Simulation summary

Pb2FeSe2Te (P3m1) by HSE -> largest atomic spin magnetic moment 3.474 Bohr magnetons
VTeSe, sheet, two layers, parallel, Se over Te by PBE+D3(BJ) -> largest atomic spin magnetic moment 0.899 Bohr magnetons, binding energy per unit area between the two layers 0.384 J/m²
NiClBr, sheet by MS2 -> largest atomic spin magnetic moment 1.589 Bohr magnetons
nickelous bromide, sheet, two stacked monolayers, same orientation, bromine above deeper-lying bromine by LDA -> largest atomic spin magnetic moment 1.338 Bohr magnetons
LaCeBr6 (P-6) by GGA-PBEsol -> largest atomic spin magnetic moment 0.955 Bohr magnetons
2H-barium manganese trioxide (P63/mmc) by r²SCAN (remark: not the ground state) -> largest atomic spin magnetic moment 2.810 Bohr magnetons; vs expt.: ordered moment 1.31 μB (for Mn, 1.7 K, neutron powder diffraction)
ZnMnS2 (P3m1) by LDA -> largest atomic spin magnetic moment 4.761 Bohr magnetons
Fe2SbSe (P-6m2) by HSE -> largest atomic spin magnetic moment 2.569 Bohr magnetons
SrEuTl4 (P-6m2), 1:1 superlattice by LDA -> largest atomic spin magnetic moment 6.796 Bohr magnetons
TiWV2O8 (P2), 1:1 superlattice by HSEsol -> largest atomic spin magnetic moment 1.842 Bohr magnetons
Sb2FeGaO6 (R3) by r²SCAN (remark: not the ground state) -> largest atomic spin magnetic moment 4.086 Bohr magnetons
Fe2Ni2Co (P4/m), 1:1 superlattice by GGA-PBEsol -> largest atomic spin magnetic moment 2.576 Bohr magnetons